| formula | space group | system | observed | method | remark | result |
|---|---|---|---|---|---|---|
| YGa2AlN4 | Pm | -1.6% biaxial strain in the (001) plane | - | HSE06@PBE | - | computed E$_{gap}$ 2.57 eV |
| MgZnPI | P3m1 | +0.8% biaxial strain in the (0001) plane | - | AM05 | - | softest optical mode frequency at q = 0 (negative if unstable) 64.14 cm⁻¹ |
| Td-WTe$_{2}$ | - | uniaxial [010] strain of +2% | - | PBE+D3(BJ) | - | atomic volume 24.9 Å3/atom |
| cubic double perovskite Sr$_{2}$ZnMoO$_{6}$ | - | - | - | GLLB-SC | - | computed direct band gap 4.035 eV |
| 4H-SiC | - | +1% (0001) biaxial strain | unstrained SiC (4H, P63mc): electron mass 0.36 m_e (conductivity) | GFN1-xTB (tight binding) | - | electron band mass 0.54 m_0 |
| tetragonal SrIn$_{4}$ | I4/mmm | - | - | SevenNet-0 (machine-learned potential) | - | formation energy per atom -0.29 eV atom⁻¹ |
| Si3C5 | P-43m | - | - | GFN1-xTB (tight binding) | - | arithmetic mean of the Voigt and Reuss shear moduli 172.0 GPa; polycrystalline Young's modulus (Hill) 420.4 GPa; stiffness matrix element C11 415.9 GPa; stiffness matrix element C12 170.3 GPa; stiffness matrix element C44 215.5 GPa; ν (Hill average) 0.222 |
| monoclinic Fe$_{4}$Ni | C2/m | - | - | r2SCAN meta-GGA | doubtful: it includes the strain energy of another functional's geometry | formation energy per atom 0.04 eV atom⁻¹ |
| monoclinic C$_{7}$Sn | Cm | - | - | GFN1-xTB (tight binding) | doubtful: it relaxed to a cell whose proportions differ from the given one's by over 8% | electronic density of states near the Fermi level (within about 0.2 eV) 0.270 states/eV per atom; arithmetic mean of the Voigt and Reuss shear moduli 77.96 GPa; polycrystalline Young's modulus (Hill) 197.6 GPa; ν (Hill average) 0.267; polycrystalline P-wave velocity 7.272 km s⁻¹; polycrystalline shear wave velocity 4.099 km s⁻¹ |
| hexagonal Zr$_{3}$Si$_{3}$Sb$_{8}$ | P-6 | - | - | HSE06 hybrid DFT | - | computed E$_{gap}$ 0.00 eV |
| cubic CsSnBr$_{3}$ | Pm-3m | - | - | GW (G0W0@PBE) | - | computed E$_{gap}$ 0.96 eV |
| Cu | Fm-3m | at 6 GPa | Cu (Fm-3m) at ambient pressure: volume 11.81 Å³/atom (diffraction) | DFT-LDA | - | atomic volume 10.6 Å3/atom |
| orthorhombic Na$_{2}$SiO$_{3}$ | Cmc2$_{1}$ | - | formation enthalpy -363 kcal/mol (298 K) | DFT (PBEsol) | - | formation energy per atom -2.40 eV atom⁻¹ |
| IrPdSi2 | Pmn21 | - | - | MACE-MPA-0 (machine-learned potential) | - | softest optical mode frequency at q = 0 (negative if unstable) 72.47 cm⁻¹ |
| GeSb$_{2}$Te$_{4}$ | - | free-standing 2D crystal | - | DFT (PBEsol) | doubtful | E$_{vac}$ − E$_{VBM}$ 5.07 eV |
| rhombohedral KTaO$_{3}$ | R-3 | - | KTaO3 (perovskite, Pm-3m): band gap 3.5 eV | HSE06@PBE | - | computed E$_{gap}$ 6.43 eV |
| MnI2 | C2/m | - | MnI2 (hexagonal, P-3m1): ordered moment 4.6 μB (for Mn, neutron diffraction) | r2SCAN+rVV10 | - | highest spin magnetic moment among all atomic sites 4.454 Bohr magnetons |
| hexagonal Cs$_{2}$Pt | P6$_{3}$/mmc | - | - | DFT-LDA | - | computed direct band gap 1.859 eV |
| HfSn3O8 | Cmmm | -1.5% biaxial strain in the (001) plane, other dimensions held | - | DFT (PBE) | - | softest optical mode frequency at q = 0 (negative if unstable) 92.52 cm⁻¹; mean clamped-ion dielectric constant 4.484; isotropically averaged refractive index n(λ → ∞) 2.118 |
| tetragonal In$_{2}$SbAlN$_{4}$ | I-4 | - | - | DFT (PBEsol) | - | mass density 6.104 g cm⁻³; mean nearest-neighbour (NN) spacing 2.024 Å; unit cell dimension a 4.906 Å; cell length c 9.819 Å; mean Sb-site bond distance (CN = 4) 2.251 Å |
| FeSi2 | P4/mmm | +0.75% uniaxial strain along [100] | - | LAK | - | electronic density of states near the Fermi level (within about 0.2 eV) 0.317 states/eV per atom; Fermi velocity averaged over the Fermi surface 2.681 10⁵ m/s; elastic strain energy 0.695 meV/atom; uniaxial stress (+ tensile, − compressive) 2.576 GPa |
| monoclinic PbGe$_{5}$ | C2/m | uniaxial [100] strain of +1.5% | - | DFT (PBE) | doubtful | elastic strain energy 1.398 meV/atom |
| monoclinic LiBiO$_{3}$ | P2$_{1}$/c | - | - | PET-MAD-S 1.6 (machine-learned potential) | - | softest optical mode frequency at q = 0 (negative if unstable) 59.29 cm⁻¹ |
| orthorhombic KTiOSe | Pmm2 | -0.75% (100) biaxial strain | - | SCAN | - | highest spin magnetic moment among all atomic sites 0.887 Bohr magnetons |